Computed values

α-SnS ((100) in-plane biaxial strain of -1.2%) was studied in rVV10, where its volume equals 25.5 Å³ per atom. When unstrained SnS (Pnma) is measured, the volume is 24.19 Å³/atom (diffraction).

KLaHfTiO6 [F-43m] was studied in DFT (r2SCAN), where its lattice constant a equals 7.997 Å, its density equals 6.498 g/cm³, its mean distance to the nearest neighbour equals 2.136 Å, its shortest distance from Ti to its first shell of neighbours equals 1.952 Å and its longest distance from Ti to its first shell of neighbours equals 1.952 Å.